- Pb₂BiTaS₆ (space group C2/m): PBE density 6.491 g/cm³, mean distance to the nearest neighbour 2.577 Å, lattice constant a 12.05 Å, lattice constant b 7.105 Å, lattice constant c 7.221 Å, β of the conventional cell 124.5 °
- GaAl₅P₆ (space group Cm): rSCAN hole mass (harmonic mean over directions) 0.424 m_e
- NbNiAl₂ (space group I4̄m2): MACE-MPA-0 (machine-learned potential) bulk modulus 148 GPa
- GeAs2S2Te2 (space group Cm), at 2 GPa: PBEsol volume 24 Å³/atom
- Co₂WReO₈ (space group P2): PBE+U (remark: doubtful) net magnetic moment 0.4 μB/atom
- Pt₃TeSe₅ (space group P3m1): r²SCAN+rVV10 (remark: doubtful: it relaxed to a cell whose proportions differ from the given one's by over 8%) volume 22 Å³/atom
- rutile HfO₂ (space group P4₂/mnm): HSE06@PBE calculated smallest direct gap 5.912 eV; vs observed: HfO2 (monoclinic, P21/c): smallest direct gap 5.61 eV (powder, 300 K, diffuse reflectance)
- Ga2Te3 (space group Cc): PBE0@PBE calculated smallest direct gap 2.006 eV
- Sn₅SbAs₆ (space group Cm), +1% biaxial strain in (100), no Poisson relaxation: PBE calculated band gap 0.0 eV
- zinc-blende ZnS (space group F-43m): PBEsol energy relative to the P63mc structure -0.67 meV/atom
- Pb₂HfTiO₆ (space group P4mm): r2SCAN volume 14 Å³/atom
- Cs₂MnNiF₆ (space group R3m): PBE+U largest spin moment on one atom 4.670 μB
- CoMoS₂Se₂, 2D form, uniaxial ΔL/L_0 = +3% along the in-plane direction orthogonal to a shortest lattice vector: PBEsol density of states within about 0.2 eV of the Fermi level 0.552 states/eV per atom, spin polarisation near the Fermi level 54.13 %, largest spin moment on one atom 0.749 μB
- Li₆PtPb₂ (space group P6̄2m): PBEsol volume 18 Å³/atom
- HfTiN2 (space group P4/mmm): RPBE volume 11 Å³/atom
- KLi3H8N4 (space group I-4): PBEsol (remark: doubtful) hole mass (harmonic mean over directions) 5.001 m_e
- MgSiSb₂ (space group P4/mmm): PBEsol formation energy 0.2 eV/atom
- SiO2 (space group I4/mmm): HSE06@PBE calculated band gap 7.2 eV; vs observed: SiO2 (quartz, P3121): band gap 9.0 eV (approximate)
- Fe₂Co₂Pd (space group I4mm): LDA volume 11 Å³/atom
- SnGe3Se4 (space group Pm), on the lattice of SnGe3S4: rev-vdW-DF2 mean distance to the nearest neighbour 2.581 Å, mean distance from the Se site to its 3 nearest neighbours 2.620 Å
- WMoS₂Te₂ (space group P6̄m2), -4.5% [11̄00] uniaxial strain: rev-vdW-DF2 volume 21 Å³/atom
- ordered Sn₀.₂₅Si₀.₇₅ (space group Fmm2), +3% [001] uniaxial strain: PBEsol energy relative to the unstrained cell 5.591 meV/atom, uniaxial stress, positive in tension 2.527 GPa
- AlNO₄ (space group P3₁21), shear strain of +3% between the [0001] and [11̄00] directions: GLLB-SC mean electron effective mass 0.66 m_e
- MgMn₄O₉ (space group P4/n): PBE+U largest spin moment on one atom 3.790 μB